Calculations on cubic NaMgLaAg (F-43m) with r2SCAN+rVV10 yield a cell volume per atom of 26.5 Å3/atom. Calculations on rhombohedral AlBAs2 (R3m) with CHGNet 0.3.0 (machine-learned potential) yield a cell volume per atom of 18.1 Å3/atom. Calculations on tetragonal ZrIrCuZn (I-4m2) with r2SCAN meta-GGA yield a formation energy from the elements of -0.44 eV per atom. Calculations on tetragonal VAgGa (P4/nmm) with HSE06 hybrid DFT yield a calculated bandgap of 0.00 eV. Calculations on tetragonal NaLiRaSnSe4 (I-4) (+2.4% uniaxial strain along [001]) with r2SCAN meta-GGA yield a cell volume per atom of 29.9 Å3/atom. With PBEsol+SOC, we obtain for orthorhombic Au2MnZrSe4 (Fmm2) a highest spin magnetic moment among all atomic sites of 4.055 Bohr magnetons and a largest absolute orbital contribution to an atom's magnetic moment of 0.010 Bohr magnetons. With MACE-MPA-0 (machine-learned potential), we obtain for monoclinic Li2CaCd2Te4 (C2/m) a min. optical phonon freq. at Γ (imag. as negative) of 35.07 cm⁻¹. With HSE06 hybrid DFT, we obtain for monoclinic ordered Ga0.5Al0.5P0.75Sb0.25 (C2) (at 6 GPa) a longest Sb bond length in the first coordination shell of 2.554 Å and a change in cell volume of -6.428 %. With PET-OMAD-S (machine-learned potential), we obtain for Ta2WMoP4 (P3m1) (remark: without LO-TO splitting) a highest Γ-point phonon frequency of 437 cm⁻¹. With PET-OMAD-S (machine-learned potential), we obtain for orthorhombic Sr2AgHg (Amm2) a formation energy from the elements of -0.41 eV per atom. Calculations on CdTi2C (R3m) with PET-OMat-S (machine-learned potential) yield a formation energy from the elements of -0.57 eV per atom. With PET-OMat-S (machine-learned potential), we obtain for cubic Y3InN (Pm-3m) (+1.5% biaxial strain in the (001) plane) a cell volume per atom of 22.9 Å3/atom. Calculations on orthorhombic ordered Sr0.5Ca0.5Rh2Sn2 (Cmmm) with r2SCAN meta-GGA yield a mass per unit volume of 7.597 g/cm^3, an avg. NN distance r_NN of 2.763 Å, a lattice constant a of 6.236 Å, a cell parameter along the b axis of 11.41 Å, a unit-cell parameter c of 6.232 Å and an average distance from Sr to its 16 nearest neighbors of 3.532 Å. With r2SCAN meta-GGA, we obtain for cubic Ba3InO (Pm-3m) (+1% biaxial strain in the (001) plane) a density of states N(E) averaged over approximately E_F ± 0.2 eV of 0.947 states/eV per atom, a ħω_p (directional average) of 3.129 eV, an ab-plane unscreened plasma frequency of 3.128 eV, a Drude ħω_p (c-axis component) of 3.131 eV, a direction-averaged ρλ of 16.87 10⁻¹⁶ Ω m² and an in-plane ρ_0 × λ (⊥ c) of 17.01 10⁻¹⁶ Ω m². Calculations on trigonal YZr2N3 (P-3m1) with rev-vdW-DF2 yield a cell volume per atom of 12.7 Å3/atom. Calculations on monoclinic ordered Cd0.25Hg0.25Zn0.5Te (Cm) (+2% uniaxial strain along [100]) with r2SCAN meta-GGA yield a min. optical phonon freq. at Γ (imag. as negative) of 25.36 cm⁻¹. With r2SCAN meta-GGA, we obtain for orthorhombic SrMgC4 (Cmmm) a directional harmonic mean hole mass ⟨1/m_h*⟩⁻¹ of 1.364 m_e. Calculations on tetragonal CsAgCl2 (P4/nmm) with GGA-PBEsol yield a cell volume per atom of 30.0 Å3/atom. When CsAgCl2 (Cmcm) is measured, the volume is 29.84 Å³/atom (diffraction). Calculations on monoclinic ordered Cd0.25Hg0.5Zn0.25S (Cm) (-1% uniaxial strain along [100]) with HSE06 hybrid DFT (remark: without LO-TO splitting) yield a highest Γ-point phonon frequency of 313 cm⁻¹. Calculations on tetragonal Hf2RhZn (P4/mmm) with r2SCAN meta-GGA yield a density of states N(E) averaged over approximately E_F ± 0.2 eV of 0.545 states/eV per atom and an average v_F of 4.526 10⁵ m/s. With GGA-PBEsol, we obtain for Ca2Mg2PAsI2 (P2/m) a formation energy from the elements of -1.17 eV per atom. Calculations on orthorhombic ordered In0.6Ga0.4P0.6As0.4 (Imm2) with GAM yield a cell volume per atom of 25.7 Å3/atom. With HSE06 hybrid DFT, we obtain for monoclinic ordered Rb0.5K0.5TlS (Pm) (remark: doubtful: it includes the strain energy of another functional's geometry) a mixing enthalpy with respect to P3m1 RbTlS and P3m1 KTlS of 1.183 meV/atom. Calculations on rhombohedral LaPdGaSn (R3m) with PET-OMAD-S (machine-learned potential) yield a formation energy from the elements of -0.82 eV per atom.